Task: estimate the rev-vdW-DF2 result for the formation of 2 O* from surface-bound O2 on the (111) facet of Rh with 1.3 Cp rings per nm² already adsorbed (1.57 nm² of surface per periodic cell) (remark: not checked against measurements).
Answer: reaction energy E_rxn, non-interacting separate adsorbates -2.60 eV

Q: What does harmonic transition-state theory on RPBE//rev-vdW-DF2 give for the reaction Co(Me-amd)* + H* → Co* + HMe-amd* on Al/Co-terminated CoAl(110) (HMe-amd: N,N'-dimethylacetamidine, Me-amd: N,N'-dimethylacetamidinate) (remark: may include the slab's own magnetism; the program warned about an electronic state)?
A: The base-10 logarithm of the per-site forward rate constant in s⁻¹ at 200 °C and unit coverages is -0.1, the base-10 logarithm of the per-site forward rate constant in s⁻¹ at 300 °C and unit coverages is 2.3, the base-10 logarithm of the per-site forward rate constant in s⁻¹ at 400 °C and unit coverages is 4.0 and the base-10 logarithm of the per-site reverse rate constant in s⁻¹ at 300 °C and unit coverages is 8.2.

Q: What does ωB97M-V//ωB97X-D3(BJ) give for the gas-phase dissociation ZrF4(PH3)⁺ (in loosely held pieces) → ZrF4⁺ + PH3 (remark: not checked against measurements)?
A: The energy change on dissociation at 0 K is 4.44 eV.

Q: What does r2SCAN meta-GGA give for a pair made of As at the Si position and a C-on-Si antisite defect (As_{Si}–C_{Si}) in 4H-carborundum (4H polytype, charge +1, C1 symmetry, local vibrational mode: the 3rd highest of 6 found about its light atoms, mostly of atoms other than the defect's C, in a phonon gap) (remark: its lab check passed, but had no case like this; the defect has a further local mode, which wasn't calculated)?
A: The harmonic frequency ω is 700 cm-1 and the harmonic frequency with ¹³C substituted for ¹²C at the defect C atom is 700 cm-1.

Task: estimate the PBE0-D3(BJ)/SMD//B3LYP-D4 result for HCl attack on a NbO(OH)2-ONbO(OH)2 cluster representing Nb2O5 with Nb–O bond rupture in aqueous medium (via initial addition of the incoming ligand to the metal, 1 M etchant as a preformed complex, 3 added explicit waters) (remark: this method missed its lab check; includes the metal's uptake of water; the metal may hold too few waters; forms with a further bridge, which can be much lower, were left out).
Answer: Gibbs free energy change from the separated reactants to the product complex at 25 °C 2.9 kJ mol⁻¹

Q: What does RPBE on rescaled PBEsol geometries give for the (401) surface plane of nickel monoaluminide (No. 221) (unreconstructed stepped surface with Al-terminated (100) terraces, edge termination favoured by PBEsol at midpoint chemical potentials, minimum coordination number 8 (on Al), Al-deficient by 0.5 atoms per period vs. bulk and terraces) (remark: not checked against measurements)?
A: The workfunction is 4.06 eV.
In experiments on NiAl (Pm-3m), the work function is 4.8 eV (single crystal, (110) face).

Q: What does B3LYP-D4/C-PCM give for the first intermediate in the aqueous cleavage of the Si-H bond of SiH(SiH3)2-H (a cluster model of silicon) by OH⁻ with N(CH3)4⁺ (3 further explicit waters, etchant at 1 mol/L, its parts already together, associative path; at this point: adduct)?
A: The r(Si–H_leaving) is 1.497 Å, the length of the new Si-O bond is 1.859 Å and the angle between the newly bound group and the leaving group at the reaction center is 92 °.

Q: What does r2SCAN+rVV10 give for the reaction O-H* + MoOCl4 → O-MoOCl3* + HCl at a full inhibitor layer of (dimethylamino)trimethylsilane (bound by SiMe3(NMe2) + H* → SiC3H9* + C2H7N; 2.8 per nm²), less one molecule per cell, on amorphous SiO2 film surface with an areal OH density of 4.1/nm² (cell footprint 1.45 nm²) (remark: one patch of a glass that a learned potential made; the slab has a lower form)?
A: The Bader partial charge on the reacting O atom in the transition-state structure is -1.38 e, the Bader partial charge on the reacting H atom in the transition-state structure is 0.54 e, the Bader partial charge on the reacting Mo atom in the transition-state structure is 2.49 e and the Bader partial charge on the reacting Cl atom in the transition-state structure is -0.59 e.

Q: What does LAK on r2SCAN geometries give for an O atom (bonded to 1 Ga and 3 Zn; 3.91 Å from the defect) at interstitial H (charge +1; as a hydroxyl; nearest metals Ga at 2.3 Å, Zn at 2.6 Å, Zn at 2.9 Å, Zn at 3.6 Å and Zn at 3.6 Å) in InGaZnO4 (amorphous, low density, 5.53 g/cm³) (remark: such values missed their lab check; a learned potential made the glass; includes a lasting rearrangement of the glass)?
A: The ¹⁷O QCC (C_Q) is 1.68 MHz.

Q: What does HSE06 hybrid DFT give for oxygen vacancy in amorphous In–Ga–Zn–O (In:Ga:Zn = 10:1:1) (sample #2 (177 atoms), Fermi level at the CBM, relative to ½O2) (remark: a learned potential made the glass; not checked against measurements)?
A: The lowest defect formation energy over all sites, charge state +2 is 1.13 eV and the lowest defect formation energy over all sites, charge state 0 is 2.46 eV.

Task: estimate the rev-vdW-DF2//r2SCAN+rVV10 result for MeCHO adsorbed on amorphous Al2O3 with 7.2 OH per nm² (molecular adsorption, coverage 0.90 nm⁻²) (remark: not checked against measurements; one small patch, and a learned potential made the glass; the surface is metastable, as it has a lower form; at best metastable, as a reacted form is lower in r2SCAN+rVV10).
Answer: adsorption energy, defined as E(adsorbate/surface) − E(surface) − E(free adsorbate) -0.95 eV

Task: estimate the ωB97X-D3(BJ) result for the gas-phase protolysis MoH2Cp2 + HCl → MoHCp2Cl + H2.
Answer: reaction entropy ΔSr (298 K, 1 bar) -22.1 J/(mol K) and ZPE correction to ΔH_rxn -6.1 kJ mol⁻¹

Q: What does optB88-vdW//rev-vdW-DF2 give for the reaction CH2C(C)NCHC* + O* → CHC(C)NCHC* + OH* on Ni(111) (remark: the same calculation in rev-vdW-DF2 missed its lab check)?
A: The activation energy relative to the separately adsorbed reactants is 1.36 eV.

Q: What does rev-vdW-DF2//r2SCAN+rVV10 give for the reaction La(Me2amd)2* + F* → La vacancy + LaF(Me2amd)2(g) (Me2amd = N,N'-dimethylacetamidinate) at a top La atom (originally bonded to 9 F) on LaF3(0001) (1.33 nm² cell) (remark: not checked against measurements; a state may be metastable)?
A: The E_des of the etch product is 4.59 eV.

Q: What does rev-vdW-DF2//r2SCAN+rVV10 give for the reaction PH3(g) → PH2* + H* (dissociative adsorption) at the two atoms of one dimer (bare As and bare As) on clean GaAs(001)-c(4×4)β (the dimer is the middle one of its block, 1.28 nm² cell) (remark: not checked against measurements)?
A: The ΔE_ads before reaction (negative if bound) is -0.25 eV.

Task: estimate the HSE06 hybrid DFT result for a pair made of Al at the Si position and O in an interstitial position (Al_{Si}–O_{i}) in β-trisilicon tetranitride (charge 0, spin 1/2, about C1 symmetry, nucleus: O with 1 N at 1.44 Å and 1 Al at 1.99 Å, part of the defect and with the most spin).
Answer: net p-electron spin within the atom's projector augmented-wave sphere 0.414 electrons

Q: What does PW6B95-D3(BJ)//ωB97X-D3(BJ) give for vapor-phase HCHO addition to MoO2Cl2 producing Mo(HCOO)(OH)Cl2 (remark: not checked against measurements)?
A: The ΔHTS (298 K, singlet, step 1 of 2, vs. separated reactants) is 67.0 kJ mol⁻¹.

Task: estimate the r2SCAN ΔSCF on r2SCAN+rVV10 geometries result for a Cl atom (in Cl2MoO; bonded to Mo; Cl-Mo 2.32 Å) of reacted MoOCl4 (split into Cl2MoO (on Si) and 2 × Cl (on Si)) on adsorbate-free Si(100) with buckled Si-Si dimers in a p(2×2) arrangement (adsorption density 0.85 nm⁻²) (remark: not checked against measurements; other products may be lower; less sure, as electrons probably drifted into a level that the hole pulls down).
Answer: Cl 2p3/2 core-level shift (CLS) from the line of Cl bound to Mo in gas-phase MoOCl4 -1.52 eV and final-state contribution to the Cl 2p3/2 core-level shift relative to Cl bonded to Mo in gas-phase MoOCl4 -1.91 eV

Q: What does B2GP-PLYP-D3(BJ)//ωB97X-D3(BJ) give for gaseous TiF(OH)2⁻ (singlet, anion of: fluorodihydroxotitanium)?
A: The Eel(S = 1) − Eel(S = 0) is 0.15 eV.

Task: estimate the HSE06 hybrid DFT result for a regular O atom near the interface of amorphous Al2O3 on bixbyite In2O3(001) (1.1 Å into the amorphous Al2O3 from interface 2, total charge +1, reaction: O-H → H on another O, sought towards the channel's middle) (remark: one path at one site in one model; not checked against measurements).
Answer: forward reaction barrier 0.25 eV, ETS − EFS 0.38 eV and reaction energy, ΔE -0.13 eV

Task: estimate the r2SCAN+rVV10 result for an adatom of Ru on free-standing monolayer 2H-MoSe2 (remark: the same atoms are lower as another defect; such values missed their lab check).
Answer: (+/0) donor level above the valence band 0.39 eV, (+/0) donor level below the conduction band 1.18 eV, (+1/0) charge transition level relative to the vacuum level -5.19 eV, (0/-) acceptor level above the valence band 1.45 eV, (0/-) acceptor level below the conduction band 0.12 eV and (0/-1) charge transition level relative to the vacuum level -4.13 eV

Task: estimate the DFT-LDA result for a superlattice of alternating rutile TiO2 and SnO2 layers in the (110) orientation (space group Pm, stress-free 1/1 cation-layer sequence, a ≤ b along the ideal rutile cell axes) (remark: not checked against measurements; undoped rutile TiO2 comes out much too soft).
Answer: average Ti polar off-centering along a 0.125 Å, mean Ti polar displacement ⟨ub⟩ 0.125 Å and mean Ti polar displacement along the c axis 0.043 Å

Task: estimate the HSE06-D3(BJ)//r2SCAN+rVV10 result for the reaction O-H* + HfCl4 → O-HfCl3* + HCl at a full inhibitor layer of acetic acid (bound by AcOH + OH* → C2H3O2* + H2O; 3.4 per nm²), less one molecule per cell, on a-WO3 surface (4.1 OH nm⁻²) representing the native oxide of tungsten (cell footprint 1.46 nm²) (remark: not checked against measurements; a structure isn't fully relaxed; one patch of a glass that a learned potential made).
Answer: activation barrier from the adsorbed state 1.03 eV

Q: What does ωB97M-V/C-PCM//B3LYP-D4 give for the H2O2 + GeF3(GeH3) reaction yielding H2O + GeF3(OGeH3) in water (in pure water, 1 M undissociated molecules, continuum solvation only) (remark: checked against only a few measurements)?
A: The free-energy change ΔG from reactants to products at 25 °C is -334.5 kJ mol⁻¹.

Task: estimate the PBE0-D3(BJ)/SMD//B3LYP-D4 result for the cleavage of the Si–Si bond in the Si cluster model Si(SiH3)F2-SiH3 by HF in water (1 further explicit water, etchant at 1 mol/L, direct path with no adduct) (remark: this method missed its lab check).
Answer: activation free energy at 25 °C (largest rise from the reactants or any earlier minimum) 117.9 kJ mol⁻¹ and log₁₀(k_TST/s⁻¹) per bond (25 °C, [etchant] = 1 M) -7.9

Task: estimate the rev-vdW-DF2 result for an ordered monolayer of the phosphonic acid C12H24F3O3P (R-PO(OH)2 → RPO3H* + ½ H2, R = 12,12,12-trifluorododecyl) on adsorbate-free Ru(0001) surface (3.17 molecules per square nanometre, with 1 in the computational cell) (remark: this kind of calculation missed its lab check).
Answer: film thickness from the topmost atom of the uncoated substrate to the topmost atom of the monolayer, ignoring hydrogen 13.7 Å

Q: What does HSE06 hybrid DFT give for interstitial H near the interface of ZrO2/SiO2 on Si(001) (1.7 Å into the amorphous SiO2 from interface 1, the upper (001) face of Si against SiO2, bonded to 1 O at charge +1, bonded to 1 Si at charge -1) (remark: one site in one model; shallow levels aren't counted; probably a metastable form; its depth differs with its charge)?
A: The energetically favored charge state with EF at the VBM of silicon is 1 e and the stable charge state at the Si CBM is -1 e.

Q: What does RPBE ΔSCF on r2SCAN+rVV10 geometries give for a C atom (bonded to H and 2 C, and to Ir of the surface; one of 3 alike) of intact adsorbed pyridine on bare Ir(111) (coverage 0.98 per nm²) (remark: not checked against measurements)?
A: The core-level C 1s binding-energy shift (relative to C bonded to H and 2 C in gaseous pyridine, 1.39 and 1.39 Å from its heavy neighbours, after adding the adsorbate-free surface's work function) is -1.00 eV.

Task: estimate the DD-RSH-CAM result for Mg in an interstitial position (Mg_{i}) in tetragonal perovskite lead titanium oxide (remark: a lower state may be missing; this method missed its lab check on levels).
Answer: luminescence band width at room temperature for capture of a hole by the defect with charge +1 0.74 eV

Task: estimate the r2SCAN meta-GGA result for an O atom (bonded to 2 In and 2 Zn; 3.78 Å from the defect) at an O vacancy (charge +2; the missing O was bonded to 1 In and 3 Zn; nearest metals Zn at 2.0 Å, Zn at 2.2 Å, Zn at 2.5 Å, In at 2.6 Å and Zn at 3.4 Å) in a-InZnO (In:Zn = 1:1) (remark: such values missed their lab check; a learned potential made the glass).
Answer: ¹⁷O QCC (C_Q) -0.88 MHz and asymmetry ηQ of the quadrupole coupling tensor 0.77

Task: estimate the harmonic transition-state theory on optB88-vdW//rev-vdW-DF2 result for the reaction Ta(Cp)* → Ta(cyclo[CCHCHCHCH])* + H* on Si-terminated TaSi2(10-12) (remark: the same calculation in rev-vdW-DF2 missed its lab check on barriers).
Answer: log10(kf/s⁻¹) at 200 °C -5.3, log10(kf/s⁻¹) at 300 °C -2.2, log10(kf/s⁻¹) at 400 °C -0.1 and base-10 logarithm of the per-site reverse rate constant in s⁻¹ at 300 °C and unit coverages 0.0

Task: estimate the r2SCAN+rVV10 result for the reaction Cl(g) → Cl(surface) on initially bare W(110), after adsorbing 7.1 Cl per nm² (0.85 nm² cell) (remark: this method missed its lab check).
Answer: cumulative average reaction energy up to this coverage, starting from zero -4.24 eV